formula, space group, system, functional, cell volume per atom [Å³ per atom], measured
orthorhombic GaAl3P2As2, Amm2, -1.6% biaxial strain parallel to (010), PET-OMat-S (machine-learned potential), 22, -
tetragonal UCo2Ge2, I4/mmm, +2.4% biaxial strain parallel to (001), GGA-PBEsol, 15, unstrained UCo2Ge2 (I4/mmm): volume = 15.81 Å³/atom (diffraction)
CuAgHgSnTe4, I-4, +1.5% biaxial strain in the (001) plane, BEEF-vdW, 35, -
hexagonal RbGaAsH, P63mc, -, r2SCAN meta-GGA, 23, -
Ca4Ni4Si3Ge, R3, +3% biaxial strain in the (0001) plane, r2SCAN meta-GGA, 20, -
trigonal Mg2CdZnO4, P3m1, -1.2% biaxial strain parallel to (0001), optPBE-vdW, 13, -
NiPtAl12, P-1, -, PET-MAD-S 1.6 (machine-learned potential), 15, -
cubic MnAu2Ga, Fm-3m, -, GGA-PBEsol, 16, -
Cr3NiP4, Cm, -, GGA-PBEsol, 12, -
orthorhombic TaSe2, Fmm2, -2% biaxial strain parallel to (010), rVV10, 22, unstrained TaSe2 (P63/mmc): volume = 21.58 Å³/atom (diffraction)
tetragonal NaLiRaSnS4, I-4, -, GGA-PBEsol, 25, -
cubic Sc2Ti2O7, Fd-3m, at a pressure of 4 GPa, PET-MAD-S 1.6 (machine-learned potential), 11, -